DFT results

With HSE06@PBE, we obtain for AlGaN2 (Cm, #8) ((001) plane strained biaxially by +2%) a calculated E_g of 3.79 eV.
Calculations on Sn2LaNaO6 (P4/mmm, #123) with HSE06@PBE yield a calculated E_g of 2.92 eV.
With revPBE, we obtain for ZrPb2GeO6 (Amm2, #38) ((100) plane strained biaxially by -2.4%) a calculated E_g of 1.79 eV.
Calculations on LiHP2O6 (R32, #155) with DFT-PBEsol yield a calculated E_g of 3.30 eV.
With HSE06@PBE, we obtain for BaH2 (Fm-3m, #225) a calculated E_g of 2.16 eV.
With RPBE, we obtain for gamma-MoC (under 9 GPa pressure) a calculated E_g of 0.00 eV. When MoC (NaCl type, Fm-3m) at ambient pressure is measured, the band gap is 0 eV (a metal, no gap).
With HSE06@PBE, we obtain for wurtzite MgTe (P6_3mc, #186) (uniaxial [1-100] strain of +2%) a calculated E_g of 3.21 eV. As measured, unstrained MgTe (β, wurtzite, P63mc) has a band gap of 3.49 eV (direct).
Calculations on SnTiSr2O6 (P4/mmm, #123) (uniaxial [100] strain of -0.5%) with DFT-PBE yield a calculated E_g of 2.93 eV.
Calculations on ferroelectric TaLiO3 (R3c, #161) with DFT-PBE (remark: doubtful: the k-points may have missed a band edge, or a crossing of bands) yield a calculated E_g of 3.82 eV. When it is measured, the band gap is 4.71 eV (UV absorption edge).
Calculations on La3Ti2N3O4 (I-4m2) (at 12 GPa) with DFT-PBE yield a calculated E_g of 0.94 eV.
With HSE06@PBE, we obtain for Hf2PbBaO6 (P4/mmm, #123) ((001) plane strained biaxially by -1.6%) a calculated E_g of 4.64 eV.
With DFT-PBEsol, we obtain for Ge3Si5 (Amm2, #38) ((001) plane strained biaxially by +1.5%) a calculated E_g of 0.19 eV.
With DFT-HSE06, we obtain for delafossite CuRhO2 (R-3m) a calculated E_g of 2.27 eV. Measurements on it find a band gap of 1.9 eV (3-layer polytype, powder, absorption edge in diffuse reflectance).
With DFT-PBEsol, we obtain for Ge5Si3 (Cm, #8) (uniaxial [100] strain of +3%) a calculated E_g of 0.17 eV.
With PBE0, we obtain for PbZnO2 (P4/nmm) (+3% biaxial strain in the (001) plane) a calculated E_g of 2.43 eV.
With PBE0, we obtain for SbGaS2Te (Imm2, #44) a calculated E_g of 1.00 eV.